Computed values

1. HfZrO4 [Pmmn], at 3 GPa: GGA-PBEsol maximum first-shell bond length around hafnium 2.062 Å, (V − V0)/V0 -1.477 %
2. tetragonal Ba2TiSnO6 [P4/mmm], ε_biax = +3% in the (001) plane: r²SCAN+rVV10 E(ε) − E(0) 22.51 meV atom⁻¹, direction-averaged in-plane stress σip (positive for tension) 8.902 GPa
3. tetragonal Sc5In2N7 [I4/mmm], ε_biax = -2% in the (110) plane: r2SCAN meta-GGA (remark: doubtful) reciprocal of the direction-averaged inverse hole effective mass 0.411 m0
4. 2H-SiGe, +1.2% strain applied along the [11-20] axis: DFT-LDA calculated minimum direct energy gap 0.438 eV
5. γ-CuBr, -0.8% strain applied along the [110] axis: GGA-PBEsol lowest q = 0 optical phonon frequency ν_opt (minus sign if imaginary) 144.4 cm⁻¹
6. spinel Y2CdS4 [Fd-3m], +1% biaxial strain in the (001) plane: r²SCAN+D3(BJ) direction-averaged optical dielectric constant 5.510, directionally averaged long-wavelength refractive index 2.347
7. orthorhombic TiMoN2 [Pmm2]: DFT-LDA E_f -1.52 eV atom⁻¹
8. pyrochlore La2Hf2O7 [Fd-3m]: DFT-LDA (remark: doubtful) electron effective mass m* 0.88 m0
9. rhombohedral Al5P3Sb2 [R3m]: r2SCAN meta-GGA E_f -0.47 eV atom⁻¹
10. trigonal Ga2TeSe [P-3m1], +0.75% strain applied along the [1-100] axis: MACE-MPA-0+D3(BJ) (machine-learned potential) (remark: without LO-TO splitting) highest Γ-point phonon frequency 271 cm⁻¹
11. TaWCrC [P-3m1], +1.2% uniaxial strain along [0001]: DFT-LDA average DOS within approximately ±0.2 eV of the Fermi level 0.839 states/eV per atom, E(ε) − E(0) 1.795 meV atom⁻¹, stress along the uniaxial loading direction (positive for tension) 4.153 GPa
12. cubic NiSn [Pm-3m]: GGA-PBEsol volume per atom 15.7 Å³/atom [expt.: NiSn (P63/mmc): volume = 18.18 Å³/atom (diffraction)]